First-principles data

Calculations on Mo1 S2 Se2 V1 [P3m1, #156] with optB88-vdW yield a net magnetization of 0.13 Bohr magnetons per atom.
Calculations on bcc Fe (+2.4% [001] uniaxial strain, lateral dimensions fixed) with DFT-LDA yield a net magnetization of 2.13 Bohr magnetons per atom. When unstrained Fe (Im-3m) is measured, the saturation moment per atom is 2.216 μB (extrapolated to 0 K).
Calculations on Ni5 Pd3 [P2/m, #10] with DFT-LDA yield a net magnetization of 0.54 Bohr magnetons per atom.
Calculations on Co1 Fe1 Ni2 [Pmm2, #25] with GGA-PBEsol yield a net magnetization of 1.41 Bohr magnetons per atom.
With GGA-PBE, we obtain for Co3 Rh1 [Cmmm, #65] (shear strain of +1.5% between the [001] and [010] directions) a net magnetization of 1.45 Bohr magnetons per atom.
With GGA-PBE, we obtain for Co1 Fe1 Ni1 Pt1 [Pmmm, #47] (+0.8% uniaxial deformation along [001]) a net magnetization of 1.38 Bohr magnetons per atom. Measurements on unstrained Fe0.25Co0.25Ni0.25Pt0.25 (alloy, Fm-3m) find a saturation moment per atom of 1.456 μB (50 K, isothermal magnetization curve).
With PBE+D3(BJ), we obtain for VWMo2S8 [P3m1] (on the lattice of NbWMo2S8) a net magnetization of 0.07 Bohr magnetons per atom.
With GGA-PBEsol, we obtain for MoHf2C3 [P63mc] a net magnetization of 0.04 Bohr magnetons per atom.
Calculations on Heusler FeCo2Ge with r2SCAN meta-GGA yield a net magnetization of 1.50 Bohr magnetons per atom. In experiments on FeCo2Ge (Fm-3m), the saturation moment per atom is 1.385 μB (full-Heusler).
With PBE0, we obtain for Mn1 Rb1 Sb1 [P4/nmm, #129] (+3% equibiaxial strain in (001)) a net magnetization of 0.00 Bohr magnetons per atom.
With LDA (VWN), we obtain for Fe1 Os2 Sn1 [Fm-3m, #225] a net magnetization of 0.86 Bohr magnetons per atom.
Calculations on Fe2 La1 O6 Sc1 [R32, #155] with GGA-PBE yield a net magnetization of 0.60 Bohr magnetons per atom.